Simulation summary

Formula  Space group  Case  Theory  Remark  Result  observed
As1 Ga3 P2  Imm2  -  GGA-PBEsol  -  calculated minimum direct band gap 1.298 eV  -
YNbO₄ (yttrium niobium oxide)  P2/c  (001)-oriented surface, d_slab = 7.9 Å  SevenNet-l3i5 (machine-learned potential)  -  E_surf 0.8 J/m^2  -
Cd2 Cl3 Hg2 I5  Pmm2  neutral I interstitial, 24-atom host supercell  LDA  doubtful  net spin magnetization integrated over the cell 0.318 μ_B; max. atomic spin moment ms 0.154 μ_B  -
intermetallic W₂Mo₃ (100)  C2/m  d_slab = 12.8 Å  EAM (force field)  -  E_surf 2.5 J/m^2  -
LaAuSb₂ (lanthanum gold antimonide)  P4/nmm  -  LDA  -  calculated band gap Eg 0.0 eV  band gap = 0 eV (a metal, no gap)
TaVN₂ (tantalum vanadium nitride)  P6̄  -  GGA-PBE  -  density of states within about 0.4 eV of the Fermi energy 0.231 states/eV per atom  -
As4 S1 Se5  -  2D sheet  GGA-PBEsol  doubtful: it includes the strain energy of another functional's geometry  alloy formation energy referenced to the corresponding As₂S₃ and As₂Se₃ sheets 7.657 meV atom⁻¹  -
Li2TaNbO6  R-3  (11-20) surface, 5.2 Å film  r²SCAN  -  IP 7.2 eV  -
NiGa₂S₄ (nickel gallium sulfide)  C2/m  neutral Ga interstitial, 28-atom host supercell  LDA  doubtful: the moment doesn't fit the electron count, so bands are partly filled on this k-mesh  net spin magnetization integrated over the cell 1.565 μ_B; max. atomic spin moment ms 0.739 μ_B  -
intermetallic MnFeCo₂ (010)  Imm2  d_slab = 6.0 Å  GGA-PBE  -  magnetic moment 2.3 μ_B/atom  -
intermetallic BeNi  -  slab model of the (110) surface, ~11 Å thick, outermost Be replaced by Zn  PBE+SOC  -  E_vac − EF 3.9 eV  -
AlBNP  P3m1  (11-20) surface, 6.3 Å film  HSE06@PBE  -  conduction band minimum below the vacuum level 3.0 eV  -
intermetallic LaAg₂  Imma  Mg replacing Ag, substituted fraction x = 1/16  r²SCAN  -  density of states within about 0.4 eV of the Fermi energy 0.761 states/eV per atom  -
Pt3 S1 Se5  -  2D sheet  HSE  doubtful  conduction band minimum below the vacuum level 4.0 eV  -
Mo2 S7 Se1 Sn2  P3m1  -  PBE+D3(BJ)  -  ΔEf -0.5 eV per atom  -
RuO2  P42/mnm  (001) surface, 7.7 Å film  r²SCAN  -  E_vac − EF 4.3 eV  RuO2 (P42/mnm): work function = 4.8 eV
hR6-CaSi₂  -  La replacing Ca, substituted fraction x = 1/8  r²SCAN  -  substitutional energy -0.3 eV  -
Cd2 Hg1 S2 Se1  P3m1  Cu replacing Cd (next to 4 S), substituted fraction x = 1/8  HSE  -  calculated max. energy gap near EF 0.932 eV; calculated energy gap between occupied and unoccupied states 0.000 eV  -
HfZrS₆ (hafnium zirconium sulfide)  Pm  -  PBE+D3(BJ)  -  avg. interlayer spacing 8.816 Å  -
Pd2GaSb  Pmn21  -  MACE-MPA-0 (machine-learned potential)  -  VRH shear modulus G 30.80 GPa; isotropic Young's modulus in the Voigt–Reuss–Hill (VRH) scheme 82.83 GPa  -
shandite Co₃InSnS₂  -  Sb replacing Sn, substituted fraction x = 1/4  GGA-PBE  doubtful: it includes the strain energy of another functional's geometry  substitutional energy 0.4 eV  -
intermetallic PtCu₄ (001)  Immm  d_slab = 6.5 Å  GGA-PBE  -  E_vac − EF 4.1 eV  -
As1 Ga3 In3 P1 Sb4  Cm  -  GGA-PBE  -  density ρ 5.245 g/cc; mean distance to the closest neighbouring atom 2.612 Å; lattice constant a 14.54 Å; b lattice parameter 4.404 Å; cell length c 12.51 Å; cell angle beta (conventional cell) 115.0 degrees  -
O4 Si1 Ti1  P321  -  MACE-MPA-0 (machine-learned potential)  -  mean atomic volume 19 A^3/atom  -
Zr2N  P42/mnm  (100) surface, 8.1 Å film  r²SCAN  -  E_vac − EF 3.3 eV  -
intermetallic MnFe₂Ni₃  P2/m  -  PET-OMat-S (machine-learned potential)  without LO-TO splitting  ω_max(Γ) 277 cm⁻¹  -
O5 S3 W4  Cm  2D sheet, layer number N = 1  HSEsol  doubtful  conduction band minimum below the vacuum level 3.8 eV  -
InTe (indium telluride)  -  Cd replacing In in a sheet, substituted fraction x = 1/18  LDA  doubtful  E_vac − EF 5.2 eV  -
fluorite-type CoSi2  Fm-3m  (110) surface, 3.8 Å film  PET-MAD-S 1.6 (machine-learned potential)  -  E_surf 1.8 J/m^2  -
intermetallic Mg₃Sn  Pm3̄m  neutral Sn on the Mg site, in the tin-rich limit, using a cell of 32 atoms  GGA-PBEsol  doubtful  formation enthalpy -0.3 eV  -
Al4AsP3  P-43m  -  GGA-PBEsol  -  ΔEf -0.5 eV per atom  -
Tl₂ScAlF₈ (thallium scandium aluminum fluoride)  I4/mmm  -  r²SCAN  -  ΔEf -3.4 eV per atom  -